DFT results

Task: estimate the r2SCAN+SOC result for cubic V2MoRu (space group Fm-3m, #225) (remark: doubtful).
Answer: mean Fermi velocity 3.059 10⁵ m/s

Task: estimate the HISS result for LaAg2Al2 (space group I4/mmm) (on the lattice of LaAg2Sn2).
Answer: density of states within about 0.2 eV of the Fermi level 0.651 states/eV per atom

Task: estimate the HSE06 result for Al5P4Sb (space group I-4m2).
Answer: theoretical band gap 1.31 eV

Q: What does SevenNet-l3i5 (machine-learned potential) give for monoclinic Mg2Zn2SnWO8 (space group C2/m, #12) (remark: without LO-TO splitting)?
A: The top optical phonon is 598 cm-1.

Task: estimate the PBEsol result for Al5InAs6 (space group P-31m) (-2% uniaxial strain along [1-100]).
Answer: lowest optical phonon at the zone centre (negative if imaginary) 60.32 cm⁻¹

Task: estimate the PBEsol result for cubic TiRuCoGa (space group F-43m, #216).
Answer: bulk modulus 223 GPa

Task: estimate the r2SCAN result for PInO3 (space group Cmc21).
Answer: mean electronic relative permittivity 3.848 and long-wavelength refractive index (mean over directions) 1.962

Task: estimate the rigid-ion Morse (force field) result for orthorhombic zinc metastannate (space group Amm2, #38) (remark: without LO-TO splitting).
Answer: top optical phonon 813 cm-1

Q: What does PET-OMat-S (machine-learned potential) give for BaNiO3 (space group P63mc) (+1% biaxial strain in the (0001) plane)?
A: The volume is 13.9 Å³/atom.
As measured, unstrained BaNiO3 (P63mc) has a volume of 13.20 Å³/atom (diffraction).

Task: estimate the r2SCAN+SOC result for tetragonal MgGa2Ge2 (space group I4/mmm, #139).
Answer: volume 20.2 Å³/atom

Q: What does r2SCAN give for Cd2Pb3S2Te3 (space group R3m) (on the lattice of Cd2Hg3S2Te3)?
A: The mean distance to the nearest neighbour is 2.769 Å and the mean distance from the Pb site to its 4 nearest neighbours is 2.951 Å.

Q: What does PBEsol give for orthorhombic HfTaW2Si2 (space group Fmm2, #42)?
A: The lowest optical phonon at the zone centre (negative if imaginary) is 96.03 cm⁻¹.